Calculated properties

FeGaO$_3$ (gallium ferrite) [P6$_3$/mmc, hexagonal], AFM ↑↑↓↓
functional: r2SCAN-L
magnetization M: 0.00 μB per atom
measured: FeGaO3 (orthorhombic Pc2_1n, Pna21): saturation moment per atom 0.09 μB (ceramic, 5 K, vibrating sample magnetometry)

Ba$_3$MnSb$_2$O$_6$ [P$\bar{3}$m1, trigonal]
functional: r2SCAN+rVV10
magnetization M: 0.37 μB per atom

K$_2$TlPO$_4$ [Imm2, orthorhombic]
functional: MACE-MPA-0 (machine-learned potential)
remark: without LO-TO splitting
highest Γ-point phonon frequency: 949 cm-1

Sr$_2$SiGeH$_{12}$ [R$\bar{3}$m, rhombohedral], +2.4% biaxial (0001) strain at constant perpendicular cell length
functional: r²SCAN
calculated energy band gap: 1.44 eV

InBr (indium(I) bromide) [Cmcm, orthorhombic], -4.5% biaxial (010) strain at constant perpendicular cell length
functional: HSEsol
calculated energy band gap: 0.39 eV
measured: InBr (Cmcm): band gap 2.13 eV (an indirect exciton gap, at 2 K, by wavelength-modulated absorption, on a single crystal)

Sr$_2$YBiO$_2$Te$_3$ [Cm, monoclinic], +2.4% biaxial (001) strain at constant perpendicular cell length
functional: GGA-PBEsol
remark: doubtful
conduction-band effective mass: 0.70 m_0

PtSiGe [I$\bar{4}$, tetragonal]
functional: r²SCAN
mean atomic volume: 17.0 Å³/atom

HfGeSi2O8 [P3], +1.6% biaxial strain in the (0001) plane, other dimensions held
functional: GGA-PBEsol
ΔE vs. the undeformed cell: 0.773 meV per atom
⟨σ$_∥$⟩ (tension positive): 0.692 GPa

Cd$_2$CoPtN (cadmium cobalt platinum nitride) [P4/mmm, tetragonal]
functional: PET-OMat-S (machine-learned potential)
mean atomic volume: 15.7 Å³/atom

NaScO$_2$ (sodium scandium oxide) [R$\bar{3}$m, rhombohedral]
functional: SevenNet-l3i5 (machine-learned potential)
enthalpy of formation: -2.61 eV/atom

Sr$_2$BiSbO$_6$ [R$\bar{3}$, rhombohedral], pressurized to 12 GPa
functional: HSE
calculated energy band gap: 3.55 eV

Ir2Te [P63/mmc]
functional: MS0
mean atomic volume: 18.0 Å³/atom

GaB$_4$NP$_4$ [R3m, rhombohedral]
functional: GFN1-xTB (tight binding)
mean atomic volume: 12.7 Å³/atom

Cd$_5$ZnS$_4$Te$_2$ [P3m1, trigonal]
functional: GGA-PBEsol
enthalpy of formation: -0.50 eV/atom

KVHFCl$_2$ [Pmmm, orthorhombic]
functional: SevenNet-0 (machine-learned potential)
remark: without LO-TO splitting
highest Γ-point phonon frequency: 1846 cm-1

In6Al2Sb3As5 [R3m], at 4 GPa
functional: PET-MAD-S 1.6 (machine-learned potential)
mean atomic volume: 27.5 Å³/atom

Pt$_2$PdSe$_6$ (platinum palladium selenide) [P$\bar{3}$1c, trigonal]
functional: TPSS
remark: doubtful: it includes the strain energy of another functional's geometry
enthalpy of formation: -0.30 eV/atom

TiSn3O8 [Immm], +2% biaxial strain in the (001) plane, other dimensions held
functional: r²SCAN
remark: doubtful
conduction-band effective mass: 0.43 m_0

Pb$_3$ZrTiSnO$_9$ [Cm, monoclinic], (010) biaxial strain, ε = -1%
functional: r²SCAN
mean atomic volume: 13.5 Å³/atom

Y$_2$As (yttrium arsenide) [P4/nmm, tetragonal]
functional: HSE
bulk elastic modulus: 72 GPa

RbHg$_2$ScTe$_4$ (rubidium mercury scandium telluride) [I222, orthorhombic]
functional: GLLB-SC
harmonic mean of the directional hole effective masses: 1.364 m_0

MnRhCoSi (manganese rhodium cobalt silicide) [F$\bar{4}$3m, cubic]
functional: MACE-MPA-0 (machine-learned potential)
enthalpy of formation: -0.48 eV/atom

SrBiFeZrO$_6$ [R3, rhombohedral]
functional: r²SCAN
remark: not the ground state
elastic stiffness coefficient c$_{44}$: 60.02 GPa
highest spin magnetic moment among all atomic sites: 4.068 μ_B
Voigt-Reuss-Hill Poisson ratio ν$_{VRH}$: 0.289
aggregate compressional wave velocity V$_P$: 5.581 km s⁻¹
polycrystalline transverse sound velocity: 3.038 km s⁻¹
elastic Debye temperature θ$_D$: 425.7 K

C$_8$H$_8$OSe$_2$ [P$\bar{1}$, triclinic], pressurized to 1 GPa
functional: r2SCAN+rVV10
mean atomic volume: 10.0 Å³/atom